First-principles data

- cubic GaN(110), 6.4 Å film: HSE computed band gap E$_g$ 2.66 eV [experimental value: bulk GaN (F-43m): band gap = 3.28 eV]
- VCoSi(100) (space group Pnma, no. 62), 6.0 Å film: GGA-PBEsol computed band gap E$_g$ 0.00 eV
- ordered CdSe$_{0.6}$Te$_{0.4}$(100) (space group Imm2, no. 44), 6.8 Å film: GGA-PBE computed band gap E$_g$ 1.45 eV [experimental value: CdSe0.6Te0.4 (hexagonal, P63mc): band gap = 1.55 eV (film, optical absorption)]
- YScInN$_3$(11-20) (space group P3m1, no. 156), 6.7 Å film: HSE computed band gap E$_g$ 1.80 eV
- Sn2SeS (space group P4/mmm): revPBE computed band gap E$_g$ 0.00 eV
- Ti2RuCu (space group P4/mmm), (110) surface, 8.6 Å film: rev-vdW-DF2 computed band gap E$_g$ 0.00 eV
- CoNi$_2$Si$_6$(100) (space group Immm, no. 71), 5.7 Å film: PW91 computed band gap E$_g$ 0.00 eV
- CdMnTe2 (space group P-3m1), (10-10) surface, 14.7 Å film: GGA-PBE (remark: not the ground state) computed band gap E$_g$ 0.00 eV [experimental value: bulk CdMnTe2 (alloy, F-43m): band gap = 2.1 eV (293 K, optical absorption edge)]
- AlSb(110) (space group Cmcm, no. 63), 16.7 Å film: GGA-PBE computed band gap E$_g$ 0.00 eV [experimental value: bulk AlSb (zincblende, F-43m): band gap = 1.58 eV (300 K)]
- Zn4SnSiGe2N8 (space group P1): PBE0@PBE computed band gap E$_g$ 3.74 eV
- ordered RuGe$_{0.5}$Si$_{0.5}$(110) (space group P4/mmm, no. 123), 8.3 Å film: r²SCAN computed band gap E$_g$ 0.00 eV [experimental value: bulk RuGe0.5Si0.5 (alloy, P213): band gap = 0.2 eV (electrical transport)]
- Cd$_2$ZnSTe$_2$(010) (space group Imm2, no. 44), 8.6 Å film: PBE0@PBE computed band gap E$_g$ 2.53 eV
- ordered GaTe$_{0.5}$Se$_{0.5}$ (space group P-3m1, no. 164): LDA computed band gap E$_g$ 0.21 eV [experimental value: GaTe0.5Se0.5 (alloy, monoclinic, C2/m): band gap = 1.8 eV (nanostructure, photoluminescence)]
- SbSeI (space group Pnma, no. 62): HSE computed band gap E$_g$ 1.92 eV [experimental value: optical gap = 1.63 eV (optical absorption)]
- WTiO4 (space group P21/c): r²SCAN computed band gap E$_g$ 0.00 eV
- Hf$_2$TiC$_3$(001) (space group Immm, no. 71), 9.6 Å film: r²SCAN computed band gap E$_g$ 0.00 eV